* RbMgSb (space group P4/nmm): HSE06 hybrid DFT calculated energy gap 1.64 eV
* CeSi (space group I4₁/amd): r2SCAN meta-GGA volume per atom 24.4 Å3/atom; vs experiment: CeSi (Pnma): volume = 24.42 Å³/atom (diffraction)
* TlLa₃Hf₅Se₃S₁₀(001) slab (space group C2/m): r2SCAN meta-GGA WF 3.23 eV
* Sr₄IrO₆ (space group R3̄c): r2SCAN meta-GGA elastic shear modulus 51 GPa, elastic modulus (E) 133 GPa
* K₂Mo₃Te₄(111) slab (space group Pm3̄m): r2SCAN meta-GGA surface energy 0.17 J/m2
* SrI₂(0001) slab (space group P3̄m1): r²SCAN+rVV10 surface energy 0.08 J/m2
* HfSnO4 (space group P21212), interstitial H: the study of a defect in DD-RSH-CAM (with r²SCAN+rVV10's lattice and size correction) depth of the hydrogen interstitial donor level below the conduction band edge, from DD-RSH-CAM 0.39 eV, defect acceptor ionization energy EA − EV from DD-RSH-CAM 5.80 eV, DD-RSH-CAM energy separation between the deepest defect level and the nearer of the VBM and CBM 0.39 eV, DD-RSH-CAM formation energy of H_i⁺ at the VBM referenced to H₂ gas -3.41 eV
* Mn₂FeN₃ (space group P3̄m1): r2SCAN meta-GGA magnetization M 0.00 μ_B/atom
* K₁₂SiTe₃F₁₀ (space group R3̄m): HSE06 hybrid DFT magnetization M 0.00 μ_B/atom
* La₂Tl₅Sn₃(010) slab (space group Cmmm): r2SCAN meta-GGA surface energy 0.35 J/m2
* Mn₄VN₅ (space group P6₃/mmc): r2SCAN meta-GGA theoretical density 6.26 g/cm^3, formation energy with respect to competing phases 52 meV atom⁻¹, cohesive energy Ec 4.84 eV atom⁻¹, D(EF) 0.28 per eV per atom
* Rb₃YIrO₆ (space group R3̄c): a learned potential, on a structure that the potential relaxed and DFT didn't volume after relaxation with a machine-learning interatomic potential instead of DFT 17.44 Å3/atom, MLIP formation energy (MLIP-relaxed structure, no DFT relaxation) -1.875 eV atom⁻¹, MLIP energy above competing phases (MLIP-relaxed structure, no DFT relaxation) 17 meV atom⁻¹
* Pt₂Cu(101) slab (space group Pnma): r²SCAN+rVV10 surface energy 2.13 J/m2
* Na₄Zn₃Se₅ (space group Pnma): r2SCAN meta-GGA theoretical density 4.19 g/cm^3, formation energy with respect to competing phases -6 meV atom⁻¹, cohesive energy Ec 2.86 eV atom⁻¹
* ordered LiMg₀.₅Cd₀.₅TeBr(010) slab (space group Pmc2₁): r2SCAN meta-GGA ionization potential (IP) 5.33 eV
* MgFe₁₇Zn₈ (space group P4/m): r2SCAN meta-GGA theoretical density 7.57 g/cm^3, formation energy with respect to competing phases 41 meV atom⁻¹, cohesive energy Ec 3.56 eV atom⁻¹, D(EF) 0.51 per eV per atom